Simulation summary

At the r²SCAN level, IrPt<sub>3</sub>Si<sub>4</sub> (Pm, monoclinic) shows a mean atomic volume of 15 A^3/atom.

At the r²SCAN level, Y<sub>2</sub>IrAl<sub>3</sub> (P6<sub>3</sub>/mmc, hexagonal) shows a mean atomic volume of 19 A^3/atom.

At the r²SCAN level, Zr<sub>3</sub>TaPd<sub>12</sub> (P4/mmm, tetragonal) shows a mean atomic volume of 16 A^3/atom.

At the r2SCAN+U level, TlRa<sub>2</sub>Cu<sub>2</sub>CmO<sub>7</sub> (Pmm2, orthorhombic) shows a mean atomic volume of 15 A^3/atom.

In experiments on C9H9FN2O (P-1), the volume is 9.83 Å³/atom (296 K, diffraction). At the r2SCAN+rVV10 level, C<sub>9</sub>H<sub>9</sub>FN<sub>2</sub>O (P-1, triclinic) shows a mean atomic volume of 9 A^3/atom.

At the r2SCAN+rVV10 level, Rb<sub>2</sub>MnSe<sub>2</sub>S (P-1, triclinic) shows a mean atomic volume of 31 A^3/atom.

According to r²SCAN, La<sub>2</sub>ZrNi<sub>9</sub> (R-3m, rhombohedral) has a mean atomic volume of 14 A^3/atom.

According to r²SCAN, Cs<sub>2</sub>PbZrO<sub>4</sub> (Pmmn, orthorhombic) has a mean atomic volume of 23 A^3/atom.

At the r²SCAN level, LiScOS (P2<sub>1</sub>/c, monoclinic) shows a mean atomic volume of 15 A^3/atom.

According to r²SCAN, Pr<sub>3</sub>Tl<sub>5</sub> (Cmcm, orthorhombic) has a mean atomic volume of 29 A^3/atom.

According to r²SCAN, SrAl<sub>3</sub> (P6<sub>3</sub>/mmc, hexagonal) has a mean atomic volume of 24 A^3/atom.

At the r2SCAN+rVV10 level, Cs<sub>2</sub>Rb<sub>2</sub>HgP<sub>2</sub> (R-3m, rhombohedral) shows a mean atomic volume of 41 A^3/atom.

At the r2SCAN+rVV10 level, Cs<sub>3</sub>PrTm<sub>2</sub>Se<sub>6</sub> (C2/m, monoclinic) shows a mean atomic volume of 32 A^3/atom.

At the r²SCAN level, Mg<sub>6</sub>In<sub>2</sub>Al (P-62m, hexagonal) shows a mean atomic volume of 22 A^3/atom.

At the r2SCAN+U level, Li<sub>2</sub>FeW<sub>2</sub>O<sub>8</sub> (P-1, triclinic) shows a mean atomic volume of 11 A^3/atom.

According to r²SCAN, YRh2PdB (P4/mmm) has a mean atomic volume of 15 A^3/atom.